DFT results

Ta$_{6}$ZrC$_{7}$ (Immm) by GGA-PBEsol => density of electronic states g(E) within roughly 0.4 eV on either side of the Fermi level 0.304 states/eV per atom
ScFe$_{6}$Ge$_{6}$ (P6/mmm), spin-polarized, FM by GGA-PBE => density of electronic states g(E) within roughly 0.4 eV on either side of the Fermi level 0.792 states/eV per atom, electron spin polarization in an energy window around E$_{F}$ -21.64 %, max. atomic spin moment m$_{s}$ 1.893 Bohr magnetons; vs experiment: ScFe6Ge6 (P6/mmm): ordered moment = 1.52 μB (for Fe, 2 K, powder neutron diffraction)